Calculated properties

Within PBEsol, Ge7Os3 in Im-3m is found to have an average linear CTE at 300 K from full quasi-harmonic PBEsol calculations of 8.5 10⁻⁶/K, a fraction of the positive thermal expansion canceled by negative-Grüneisen modes at 300 K (PBEsol) of 0.0 % and a mismatch of mean αL(300–1000 K) with 8 × 10⁻⁶ K⁻¹ (DFT-PBEsol) of 0.5 10⁻⁶/K.
Within HSE06, F3Sc in P6/mmm is found to have a calculated minimum direct band gap of 9.16 eV.
Within HSE06, AuCu2PSe4 in Pmn2_1 is found to have a calculated band gap of 0.80 eV.
AsCsF7Sb in P1 was studied in G₀W₀@r2SCAN (with r2SCAN's spin-orbit coupling added), where its calculated Eg^dir (G0W0+SOC) equals 8.19 eV and its calculated difference between the direct and fundamental band gaps (G0W0+SOC) equals 0.27 eV.
B2 LuAu in Pm-3m was studied in isotropic Eliashberg theory in PBEsol, where its isotropic Eliashberg Tc equals 0.3 K. Measurements on LuAu (Pm-3m) find a superconducting temperature of 0.37 K (CsCl type).
Within r2SCAN+U, AgIMnO6 in P312 is found to have a calculated band gap of 0.64 eV.
H2O3Ti in Amm2 was studied in r2SCAN+rVV10, at 0 K, by one route, where its Ps equals 81.4 μC cm⁻².
ordered chalcopyrite P2SnZn was studied in HSE06 with spin-orbit coupling, where its conduction-band-edge spin splitting calculated with HSE06 equals 0.000 meV, its Eg (HSE06+SOC) equals 1.71 eV, its HSE06 spin splitting at the valence band maximum equals 0.000 meV, its spin-orbit split-off energy ΔSO (HSE06) equals 0.104 eV, its Rashba parameter at the conduction band minimum (HSE06) equals 0.01 eV Å and its Rashba parameter at the valence band maximum (HSE06) equals 0.01 eV Å. As measured, P2SnZn (I-42d) has a band gap of 1.6 eV (chalcopyrite).
Within r2SCAN, from the optical spectrum, Zr2Se3 in C2/m is found to have an ωp,intra of 3.72 eV.
Al2CaSi2 in P-3m1 was studied in PBEsol, where its volume equals 20.6 Å3/atom. Experiment gives Al2CaSi2 (P-3m1) a volume of 21.11 Å³/atom (diffraction).
BiO4Sc in I4_1md was studied in r2SCAN, where its net magnetic moment μ equals 0.00 μ_B/atom.
Within r2SCAN, Li2NiCuP2 in P-4m2 is found to have a maximum zone-center phonon frequency without the nonanalytic correction of 522 cm⁻¹, a lowest optic-mode frequency ω_opt,min of 131 cm⁻¹ and an RMS phonon frequency of 314 cm⁻¹.
Within r2SCAN, PbRh2Sc in I4/mmm is found to have a ρ of 11.14 g/cm3, a cohesive energy Ec of 5.12 eV atom⁻¹ and an electronic density of states at the Fermi level N(EF) of 0.276 per eV per atom.
MgPd2Pb in Fm-3m was studied in PBEsol, where its volume equals 17.5 Å3/atom.
ClInSe in P2_1/m was studied in r2SCAN+rVV10, averaged at 300 K, where its average hole effective mass equals 0.76 m_e.
K2MgF4 in I4/mmm was studied in r2SCAN, of the electrons alone, at long wavelengths, where its refractive index n equals 1.401 and its birefringence equals 0.003. In the lab, K2MgF4 (I4/mmm) shows a refractive index of 1.377 (at 589 nm, least principal value).
Within HSE06, on the structure from r2SCAN+rVV10, Cl5RbSn2 in I4/mcm is found to have a high-frequency dielectric constant (HSE06) of 3.83.
Within r2SCAN, BeLi2Si in R-3m is found to have a net magnetic moment μ of 0.00 μ_B/atom.
CaN2Ta in R-3m was studied in r2SCAN+rVV10, where its net magnetic moment μ equals 0.00 μ_B/atom.
Within HSE06, Ga4Se3SnTe in Pnma is found to have a calculated minimum direct band gap of 2.06 eV.
Within derived from HSE06 and from r2SCAN's bands with HSE06's correction to the gap (with spin-orbit coupling), Ag2Cl3K in Immm is found to have a calculated Eg^SOC of 2.68 eV.
PdPtSe2 in Pmmm was studied in r2SCAN, where its formation enthalpy equals -0.37 eV atom⁻¹.
Within r2SCAN+rVV10, Tl2(C3H6)(B12H12) in P3 is found to have a maximum zone-center phonon frequency without the nonanalytic correction of 3208 cm⁻¹, a position of the strongest Raman peak between 700 and 1400 cm⁻¹ of 756 cm⁻¹, a Raman scattering efficiency of the strongest peak in the 700–1400 cm⁻¹ range of 162.4 10⁻⁹ per cm and steradian, a total Raman dS/dΩ (non-LO modes, 700–1400 cm⁻¹) of 275.9 10⁻⁹ per cm and steradian and an integrated intensity of the strongest Raman peak between 700 and 1400 cm⁻¹ relative to the whole spectrum of 19 %.
Within r2SCAN, of the electrons alone, at long wavelengths, Br2PbSe6 in C2/m is found to have a birefringence of 0.125 and a refractive index n of 2.489.
Within r2SCAN+rVV10, LuNZr2 in R3m is found to have a net magnetic moment μ of 0.00 μ_B/atom.
Within HSE06, BFO2Sn in C2 is found to have a calculated minimum direct band gap of 4.21 eV.
SeSnTe2Tl4 in I4cm was studied in r2SCAN, where its net magnetic moment μ equals 0.00 μ_B/atom.
Within r2SCAN, of the electrons alone, at long wavelengths, palmierite-type O8Sr3V2 is found to have a refractive index n of 1.895 and a birefringence of 0.012.
Within r2SCAN, AlGe2Ni2 in P-3m1 is found to have a volume of 13.8 Å3/atom.
Within Boltzmann equation in r2SCAN+rVV10, β-NaFeO2-type MgN2Sn (temperature: 300) is found to have an average κ_lat (r2SCAN+vdW, 300 K) of 44.7 W/mK, a minimum principal component of κph(300 K) from the BTE at the r²SCAN level of 41.68 W/mK, a lattice thermal conductivity anisotropy ratio κ_max/κ_min at 300 K (BTE, r2SCAN) of 1.18, an average relative linewidth ⟨Γ/ω⟩ at 300 K from the r2SCAN phonon Boltzmann equation of 0.4 % and a wave-like tunneling fraction of the lattice thermal conductivity at 300 K from the Boltzmann transport equation with r2SCAN of 0.0 %.
Br4MoO2Zn in C2 was studied in r2SCAN+D4, where its formation enthalpy equals -1.28 eV atom⁻¹.
Within r2SCAN, Bi2InKO6 in R3 is found to have a maximum piezoelectric coupling k² of a plate's thickness-extension mode of 2.5 %, a maximum d33 over all orientations of 8.0 pC/N, a piezoelectric coefficient e33 along the direction of its maximum of 0.89 C/m2, a maximum piezoelectric voltage constant g33 over all directions of 39.4 mV m/N, a hydrostatic piezoelectric coefficient dh of 4.7 pC/N and a maximum shear piezoelectric coefficient over all crystal orientations of 15.3 pC/N.